Computed values

rock salt BaSe (Fm$\bar{3}$m, #225) | DFT (PBEsol) (remark: without LO-TO splitting) | top optical phonon: 108 cm-1; vs observed: highest zone-centre phonon = 100 cm⁻¹ (infrared reflection TO mode)
2H delafossite CuInO$_2$, +1.2% shear strain between [11-20] and [0001] | r2SCAN meta-GGA (remark: without LO-TO splitting) | top optical phonon: 723 cm-1; vs observed: unstrained CuInO2 (3-layer polytype, R-3m): highest zone-centre phonon = 678 cm⁻¹ (powder, Raman)
ordered In$_{0.5}$Al$_{0.5}$P (P$\bar{4}$m2, #115), +0.5% uniaxial strain along [001] | DFT (PBEsol) (remark: without LO-TO splitting) | top optical phonon: 411 cm-1
LaAs (Fm$\bar{3}$m, #225), on the lattice of LaP | revPBE (remark: without LO-TO splitting) | top optical phonon: 148 cm-1
MnFeNi$_6$ (Fm$\bar{3}$m, #225) | MEAM (force field) (remark: without LO-TO splitting) | top optical phonon: 312 cm-1
ZrSiS (P4/nmm), -1.2% biaxial strain in the (001) plane | DFT (PBEsol) (remark: without LO-TO splitting) | top optical phonon: 388 cm-1; vs observed: unstrained ZrSiS (tetragonal PbFCl-type, P4/nmm): highest zone-centre phonon = 347 cm⁻¹ (single crystal, 300 K, Raman spectroscopy)
ordered In$_{0.5}$Ga$_{0.5}$S (P$\bar{6}$m2, #187), +4.5% biaxial strain in the (0001) plane, other dimensions held | MACE-MPA-0+D3(BJ) (machine-learned potential) (remark: without LO-TO splitting) | top optical phonon: 294 cm-1
Si$_3$Ge$_2$Sn (P3m1, #156), +1% biaxial strain in the (0001) plane, other dimensions held | PET-MAD-S 1.6 (machine-learned potential) (remark: without LO-TO splitting) | top optical phonon: 463 cm-1
V3CN2 (R32) | MACE-MPA-0 (machine-learned potential) (remark: without LO-TO splitting) | top optical phonon: 496 cm-1
ordered AlP$_{0.75}$As$_{0.25}$ (Cm, #8), +3.6% biaxial strain in the (001) plane | DFT (PBE) (remark: without LO-TO splitting) | top optical phonon: 400 cm-1
CsCl-type TiRu | DFT (PBE) (remark: without LO-TO splitting) | top optical phonon: 220 cm-1
CdMnS2 (P-3m1) | SevenNet-l3i5 (machine-learned potential) (remark: not the ground state; without LO-TO splitting) | top optical phonon: 242 cm-1
cubic Laves phase ZrNi$_2$ | DFT (PBE) (remark: without LO-TO splitting) | top optical phonon: 323 cm-1
HfSnO$_4$ (Pmmn, #59) | DFT (PBEsol) (remark: without LO-TO splitting) | top optical phonon: 695 cm-1
ordered In$_{0.5}$Ga$_{0.5}$Sb (P3m1, #156), +2% biaxial strain in the (0001) plane | PET-OMat-S+D3(BJ) (machine-learned potential) (remark: without LO-TO splitting) | top optical phonon: 196 cm-1
BeSbSe3 (R-3) | PET-OMAD-S+D3(BJ) (machine-learned potential) (remark: without LO-TO splitting) | top optical phonon: 287 cm-1